Computed values

At the r²SCAN+U+rVV10 shifted to the HSE06 gap level, monoclinic CdWF₆ (space group C2/m, No. 12) shows a n_∞ of 1.63, an ion-clamped dielectric constant of 2.66, a real refractive index (589 nm) of 1.66, a double refraction at long wavelengths of 0.090, a birefringence Δn at 589 nm of 0.103 and an optical absorption edge at 1 μm⁻¹ (direct transitions only) of 2.56 eV.
According to r²SCAN+rVV10 shifted to the HSE06 gap, Fr2ScBr5 (space group P4/mmm) has a n_∞ of 1.77, an ion-clamped dielectric constant of 3.13, a real refractive index (589 nm) of 1.81, a double refraction at long wavelengths of 0.006, a birefringence Δn at 589 nm of 0.008 and an Abbe number V_d of 25.
At the r²SCAN+U shifted to the HSE06 gap level, VO₂(M2) shows a n_∞ of 2.71, an ion-clamped dielectric constant of 7.33, a real refractive index (589 nm) of 3.10, a double refraction at long wavelengths of 0.158, a birefringence Δn at 589 nm of 0.333 and an optical absorption edge at 1 μm⁻¹ (direct transitions only) of 2.20 eV. In the lab, VO2 (P21/c) shows a refractive index of 2.51 (at 630 nm) and an electronic permittivity of 12 (295 K, infrared micro-transmission).
According to r²SCAN+rVV10 shifted to the HSE06 gap, monoclinic C₁₀H₁₀Br₂O₆ (space group Cc, No. 9) has a n_∞ of 1.72, an ion-clamped dielectric constant of 2.97, a real refractive index (589 nm) of 1.77, a double refraction at long wavelengths of 0.176, a birefringence Δn at 589 nm of 0.226 and an Abbe number V_d of 18.
At the r²SCAN shifted to the HSE06 gap level, Rb2CuAgH4 (space group Fddd) shows a n_∞ of 1.95, an ion-clamped dielectric constant of 3.80, a real refractive index (589 nm) of 2.08, a double refraction at long wavelengths of 0.289, a birefringence Δn at 589 nm of 0.435 and an optical absorption edge at 1 μm⁻¹ (direct transitions only) of 2.71 eV.
According to r²SCAN+rVV10 shifted to the HSE06 gap, tetragonal KSn₂Br₅ (space group I4/mcm, No. 140) has a n_∞ of 2.24, an ion-clamped dielectric constant of 5.02, a real refractive index (589 nm) of 2.38, a double refraction at long wavelengths of 0.081, a birefringence Δn at 589 nm of 0.123 and an Abbe number V_d of 11.
According to r²SCAN shifted to the HSE06 gap, HTT La₂CuO₄ has a n_∞ of 2.23, an ion-clamped dielectric constant of 4.97, a real refractive index (589 nm) of 2.34, a double refraction at long wavelengths of 0.206, a birefringence Δn at 589 nm of 0.315 and an Abbe number V_d of 12. In experiments on La2CuO4 (Cmce), the electronic permittivity is 6 (optical reflectance).
According to r²SCAN+rVV10 shifted to the HSE06 gap, trigonal CsCuIF (space group P3m1, No. 156) has a n_∞ of 1.90, an ion-clamped dielectric constant of 3.62, a real refractive index (589 nm) of 1.97, a double refraction at long wavelengths of 0.219, a birefringence Δn at 589 nm of 0.276 and an Abbe number V_d of 15.
At the r²SCAN shifted to the HSE06 gap level, triclinic TlC₃H₂Se (space group P1̄, No. 2) shows a n_∞ of 2.46, an ion-clamped dielectric constant of 6.07, a real refractive index (589 nm) of 2.82, a double refraction at long wavelengths of 0.132, a birefringence Δn at 589 nm of 0.177 and an optical absorption edge at 1 μm⁻¹ (direct transitions only) of 2.31 eV.
At the r²SCAN shifted to the HSE06 gap with spin–orbit coupling level, monoclinic SrPb(CN₂)Cl₂ (space group Cm, No. 8) shows a n_∞ of 2.01, an ion-clamped dielectric constant of 4.04, a real refractive index (589 nm) of 2.09, a double refraction at long wavelengths of 0.340, a birefringence Δn at 589 nm of 0.395 and an Abbe number V_d of 17.
At the r²SCAN+U+rVV10 shifted to the HSE06 gap level, monoclinic RbCoVCl₆ (space group C2, No. 5) shows a n_∞ of 1.73, an ion-clamped dielectric constant of 2.99, a real refractive index (589 nm) of 1.76, a double refraction at long wavelengths of 0.035, a birefringence Δn at 589 nm of 0.044 and an Abbe number V_d of 28.
According to r²SCAN shifted to the HSE06 gap, RbTaF6 (space group R-3) has a n_∞ of 1.49, an ion-clamped dielectric constant of 2.22, a real refractive index (589 nm) of 1.50, a double refraction at long wavelengths of 0.014, a birefringence Δn at 589 nm of 0.014 and an Abbe number V_d of 74.
According to r²SCAN shifted to the HSE06 gap, hexagonal BaAl₂O₄ (space group P6₃, No. 173) has a n_∞ of 1.66, an ion-clamped dielectric constant of 2.76, a real refractive index (589 nm) of 1.68, a double refraction at long wavelengths of 0.002, a birefringence Δn at 589 nm of 0.002 and an Abbe number V_d of 58.
According to r²SCAN+rVV10 shifted to the HSE06 gap, C14H10N2Se (space group C2/c) has a n_∞ of 1.98, an ion-clamped dielectric constant of 3.92, a real refractive index (589 nm) of 2.08, a double refraction at long wavelengths of 0.629, a birefringence Δn at 589 nm of 0.781 and an Abbe number V_d of 11.
According to r²SCAN shifted to the HSE06 gap, tetragonal Zn₅Al₂S₈ (space group I4̄m2, No. 119) has a n_∞ of 2.25, an ion-clamped dielectric constant of 5.07, a real refractive index (589 nm) of 2.33, a double refraction at long wavelengths of 0.003, a birefringence Δn at 589 nm of 0.003 and an Abbe number V_d of 22.
According to r²SCAN+U+rVV10 shifted to the HSE06 gap, TiICl2 (space group Amm2) has a n_∞ of 2.06, an ion-clamped dielectric constant of 4.25, a real refractive index (589 nm) of 2.20, a double refraction at long wavelengths of 0.189, a birefringence Δn at 589 nm of 0.254 and an optical absorption edge at 1 μm⁻¹ (direct transitions only) of 2.43 eV.
According to r²SCAN shifted to the HSE06 gap with spin–orbit coupling, tetragonal TlPaOS₂ (space group P4/mmm, No. 123) has a n_∞ of 2.67, an ion-clamped dielectric constant of 7.14, a real refractive index (589 nm) of 3.17, a double refraction at long wavelengths of 0.327, a birefringence Δn at 589 nm of 0.740 and an optical absorption edge at 1 μm⁻¹ (direct transitions only) of 2.06 eV.
At the r²SCAN shifted to the HSE06 gap level, rhombohedral Au₃SbS₃ (space group R3c, No. 161) shows a n_∞ of 3.07, an ion-clamped dielectric constant of 9.43, a real refractive index (589 nm) of 3.58, a double refraction at long wavelengths of 0.006, a birefringence Δn at 589 nm of 0.107 and an optical absorption edge at 1 μm⁻¹ (direct transitions only) of 2.34 eV.
At the r²SCAN+rVV10 shifted to the HSE06 gap level, monoclinic C₈H₁₇N₃O₄S₂ (space group P2₁, No. 4) shows a n_∞ of 1.63, an ion-clamped dielectric constant of 2.65, a real refractive index (589 nm) of 1.64, a double refraction at long wavelengths of 0.063, a birefringence Δn at 589 nm of 0.068 and an Abbe number V_d of 53.
According to r²SCAN shifted to the HSE06 gap, RbPd2S3 (space group R-3m) has a n_∞ of 2.86, an ion-clamped dielectric constant of 8.18, a real refractive index (589 nm) of 4.19, a double refraction at long wavelengths of 0.650, a birefringence Δn at 589 nm of 1.927 and an optical absorption edge at 1 μm⁻¹ (direct transitions only) of 1.87 eV.
According to r²SCAN+rVV10 shifted to the HSE06 gap, tetragonal CdS (space group P4₂/mnm, No. 136) has a n_∞ of 2.24, an ion-clamped dielectric constant of 5.02, a real refractive index (589 nm) of 2.41, a double refraction at long wavelengths of 0.042, a birefringence Δn at 589 nm of 0.054 and an optical absorption edge at 1 μm⁻¹ (direct transitions only) of 2.34 eV. Experiment gives CdS (P63mc) a refractive index of 2.48 (at 630 nm) and a size of the birefringence of 0.018 (single crystal, at 650 nm). Experiment gives CdS (wurtzite, P63mc) an electronic permittivity of 5.31.
According to r²SCAN+rVV10 shifted to the HSE06 gap, orthorhombic ZnScInTe₃ (space group Pnma, No. 62) has a n_∞ of 3.39, an ion-clamped dielectric constant of 11.5, a real refractive index (589 nm) of 4.33, a double refraction at long wavelengths of 0.068, a birefringence Δn at 589 nm of 0.298 and an optical absorption edge at 1 μm⁻¹ (direct transitions only) of 1.56 eV.
At the r²SCAN+U shifted to the HSE06 gap level, orthorhombic BiMnAlO₅ (space group Pbam, No. 55) shows a n_∞ of 2.37, an ion-clamped dielectric constant of 5.60, a real refractive index (589 nm) of 2.50, a double refraction at long wavelengths of 0.077, a birefringence Δn at 589 nm of 0.105 and an optical absorption edge at 1 μm⁻¹ (direct transitions only) of 2.60 eV.
According to r²SCAN+rVV10 shifted to the HSE06 gap, C15H12O2 (space group P21) has a n_∞ of 1.78, an ion-clamped dielectric constant of 3.17, a real refractive index (589 nm) of 1.82, a double refraction at long wavelengths of 0.087, a birefringence Δn at 589 nm of 0.095 and an Abbe number V_d of 25.